formula  symmetry  system  functional  remark  result  lab value
Cu2GeSe3  Cc  -  r2SCAN+rVV10  doubtful: the gap is so narrow that the bands may be crossed or inverted  computed minimum vertical band gap 0.121 eV  band gap 0.81 eV (300 K, optical absorption edge)
ordered Mg0.5Zn0.5O  R3m  (11-20)-oriented surface, 6.4 Å thick film  AM05  -  conduction band minimum below the vacuum level 3.11 eV  -
wurtzite CdS  P6_3mc  (10-10)-oriented surface, 10.9 Å thick film  HSE06@PBE  -  computed minimum vertical band gap 2.290 eV  bulk CdS (P63mc): band gap 2.4 eV (bulk)
ordered In0.5Al0.5P  Pmc2_1  (010)-oriented surface, 20.8 Å thick film  HSE06@PBE  doubtful: the step to a band edge, which was taken from another method's bands, may not hold here  ionization energy 5.75 eV  -